DFT results

According to HSE, InGa3P4 [R3m] (-3% biaxial strain in the (0001) plane) has a calculated minimum direct energy gap of 2.057 eV.
According to SCAN, Ti3N2O3 [Cmc21] (remark: doubtful: it includes the strain energy of another functional's geometry) has a formation energy of -2.64 eV/atom.
At the GW (G0W0 from PBE) level, ferroselite (iron diselenide) (+1.5% uniaxial strain along [001]) (remark: doubtful) shows a calculated minimum direct energy gap of 0.743 eV.
According to revPBE+D3(BJ), Ba2 O6 Pb1 Sn1 [No. 123] (on the lattice of Sr2PbSnO6) (remark: doubtful) has a density of states N(E) averaged over approximately E_F ± 0.2 eV of 0.037 states/eV per atom.
According to GGA-PBEsol, 2H-AuAlO2 [No. 194] (-0.5% biaxial strain in the (0001) plane) has a cell length a of 2.892 Å, a ρ_calc of 9.540 g/cc, a mean nearest-neighbour distance of 1.973 Å, a smallest first-neighbour distance of aluminum of 1.923 Å, a largest Al–ligand distance in the first coordination shell of 1.923 Å and a perpendicular strain ε_⊥ along the (0001) normal of 0.210 %.
At the r²SCAN level, Co4 Ni1 Si10 [No. 71] (-0.8% biaxial strain in the (001) plane) shows a cell length a of 3.731 Å, a b lattice parameter of 5.273 Å, a lattice parameter c of 18.95 Å, a ρ_calc of 5.124 g/cc, a mean nearest-neighbour distance of 2.285 Å and a smallest first-neighbour distance of cobalt of 2.279 Å.
At the PBE+U level, Li1 Na1 Ni2 O4 [No. 74] shows a formation energy of -1.41 eV/atom.
At the PET-OMAD-S (machine-learned potential) level, Ge6 N11 Y3 [No. 100] shows a formation energy of -0.66 eV/atom.
According to optB88-vdW, Ge1 H2 O4 Pb1 [No. 122] (at 6 GPa) has a calculated minimum direct energy gap of 4.083 eV.
According to PBE+D3, Cd1 O3 Zn2 [No. 36] (+3% biaxial strain in the (001) plane) has a calculated minimum direct energy gap of 0.308 eV.
According to CHGNet 0.3.0 (machine-learned potential), double perovskite barium magnesium tungstate [No. 225] (-1.6% biaxial strain in the (001) plane) has a strain energy of 3.447 meV/atom and an average in-plane normal stress (+ tensile, − compressive) of -2.719 GPa.
According to GGA-PBE, rutile hafnia (+1.2% biaxial strain in the (001) plane) has a cell length a of 4.918 Å, a lattice parameter c of 3.202 Å, a ρ_calc of 9.028 g/cc, a mean nearest-neighbour distance of 2.098 Å, a smallest first-neighbour distance of hafnium of 2.098 Å and a largest Hf–ligand distance in the first coordination shell of 2.122 Å. When unstrained HfO2 (phase not stated) is measured, the density is 10.01 g/cm³.
At the r²SCANh level, NaBaCeSbO6 [F-43m] shows a calculated minimum direct energy gap of 3.424 eV.
At the revPBE+D3(BJ) level, As2 Ga2 In2 P1 Sb1 [No. 25] (-0.8% uniaxial strain along [001]) shows a mean atomic volume of 26.0 Å³/atom.
At the r²SCAN level, Hf2RuNi [P4/mmm] (-1% biaxial strain in the (001) plane) (remark: doubtful: the k-mesh, or the interpolation on it, may be too coarse) shows a density of states N(E) averaged over approximately E_F ± 0.2 eV of 0.655 states/eV per atom.
At the GW (G0W0 from PBE) level, gallium(III) arsenide (GaAs) shows a calculated minimum direct energy gap of 0.934 eV. Experimentally, it has a band gap of 1.43 eV (zincblende).
According to GGA-PBE, As1 In4 P1 Sb2 [No. 160] (-0.5% biaxial strain in the (0001) plane) has a mean atomic volume of 31.9 Å³/atom.
At the rVV10 level, Cl2 F2 K2 Zn1 [No. 139] shows a calculated minimum direct energy gap of 4.451 eV.
According to MACE-MPA-0 (machine-learned potential), Nb1 Ni6 V1 [No. 12] (+2% uniaxial strain along [001], other dimensions held) has a strain energy of 4.509 meV/atom and a uniaxial stress (tension positive) of 6.061 GPa.
At the GGA-PBEsol level, zinc silicon nitride (ZnSiN2) [No. 156] (+1% uniaxial strain along [0001]) shows a strain energy of 1.127 meV/atom and a uniaxial stress (tension positive) of 3.575 GPa.
According to rigid-ion Morse (force field), γ-magnesium orthosilicate (-0.8% uniaxial strain along [110]) has a strain energy of 0.506 meV/atom and a uniaxial stress (tension positive) of -2.099 GPa.
According to SevenNet-0 (machine-learned potential), ordered GeS1.25Se0.75 [No. 8] has a lowest zone-center optical phonon frequency (negative if imaginary) of 53.21 cm^-1.
According to PBE+D3(BJ), Bi2Sb2Se3Te3 [Cm] (+1.5% biaxial strain in the (001) plane) has a cell length a of 20.00 Å, a b lattice parameter of 4.261 Å, a lattice parameter c of 7.194 Å, a ρ_calc of 7.014 g/cc, a mean nearest-neighbour distance of 2.921 Å and a smallest first-neighbour distance of bismuth of 2.897 Å.
At the HSE level, ottemannite tin sesquisulfide shows a calculated electronic band gap of 1.09 eV. Experimentally, it has a band gap of 1.14 eV (powder, optical measurement).